Simulation summary

[HSE06+D3] In₂Ga₄Te₃S₃ (#8): cell volume per atom = 27.6 A^3/atom
[DFT (PBEsol)] VMnCo₂ (#225): cell volume per atom = 11.4 A^3/atom
[DFT (PBEsol)] Hg₂MgZn₃SSe₅ (#8): cell volume per atom = 24.5 A^3/atom
[r2SCAN+SOC] Hf₂WAl₃ (#166): cell volume per atom = 17.4 A^3/atom
[MACE-MPA-0 (machine-learned potential)] La₆IrRhO₁₄ (#12): cell volume per atom = 14.6 A^3/atom
[r2SCAN+D3(BJ)] LiYI₄ (#10): cell volume per atom = 37.0 A^3/atom
[DFT (PBEsol)] columbium carbide (NbC) (#187): cell volume per atom = 11.3 A^3/atom [observed: NbC (Fm-3m): volume = 11.16 Å³/atom (diffraction)]
[HSE06 hybrid DFT] MgAl₂HfO₆ (#146): cell volume per atom = 9.7 A^3/atom
[HSE12] Co2PdPtNi5 (Cm) (remark: doubtful: the cell isn't fully relaxed): cell volume per atom = 13.0 A^3/atom
[r2SCAN meta-GGA] Cd₄Zn₆Se₃STe₆ (#8): cell volume per atom = 28.3 A^3/atom
[DFT (PBEsol)] Rb₂PdBr₂ClI (#38): cell volume per atom = 36.8 A^3/atom
[HSE06 hybrid DFT] Si3GeO8 (P-4): cell volume per atom = 15.6 A^3/atom
[r2SCAN+rVV10] Zr2Ni2GeSb (I-42d): cell volume per atom = 17.7 A^3/atom
[MACE-MPA-0 (machine-learned potential)] Au3SnBi3 (R-3): cell volume per atom = 26.9 A^3/atom
[r2SCAN+SOC] BaPt2Au3 (P6/mmm): cell volume per atom = 20.9 A^3/atom
[r2SCAN meta-GGA] Zr₅Ru (#12): cell volume per atom = 21.2 A^3/atom
[DFT (PBEsol)] CaSc2Zn9 (C2/m): cell volume per atom = 16.4 A^3/atom
[r2SCAN+D3(BJ)] InAlTeS₂ (#8): cell volume per atom = 25.4 A^3/atom
[r2SCAN+D3(BJ)] ZnTeMoO6 (P21212): cell volume per atom = 12.9 A^3/atom [observed: volume = 13.16 Å³/atom (293 K, diffraction)]
[MACE-MPA-0 (machine-learned potential)] TiNb2Mn3 (P4/mmm): cell volume per atom = 14.1 A^3/atom
[MS2] CsTlTaCl₆ (#156): cell volume per atom = 29.5 A^3/atom
[DFT (PBEsol)] Ag₂HgSiSeTe₃ (#8): cell volume per atom = 29.0 A^3/atom
[PET-OMAD-S (machine-learned potential)] Cs₃RbSr₄Sb₄ (#107): cell volume per atom = 45.7 A^3/atom
[DFT (PBEsol)] Nb₂WCo₄Cu (#47): cell volume per atom = 12.5 A^3/atom
[DFT (PBEsol)] Ca₂Cu₂Sn (#15): cell volume per atom = 21.3 A^3/atom
[r2SCAN meta-GGA] Hf₂TiN₃ (#11): cell volume per atom = 11.0 A^3/atom
[DFT (PBEsol)] Nb₃Mo₂Co (#123): cell volume per atom = 15.5 A^3/atom
[DFT (PBEsol)] Mg₂Al₃GaGe₂N₈ (#8): cell volume per atom = 11.3 A^3/atom
[HSE06 hybrid DFT] LiAg₄Cu (#38): cell volume per atom = 16.5 A^3/atom
[r2SCAN-L] Mg2STe (P3m1): cell volume per atom = 27.4 A^3/atom
[MACE-MPA-0 (machine-learned potential)] Mg₄NiPtS₈ (#12): cell volume per atom = 20.2 A^3/atom
[PET-OMat-S+D3(BJ) (machine-learned potential)] W₃S₅Te (#8): cell volume per atom = 19.0 A^3/atom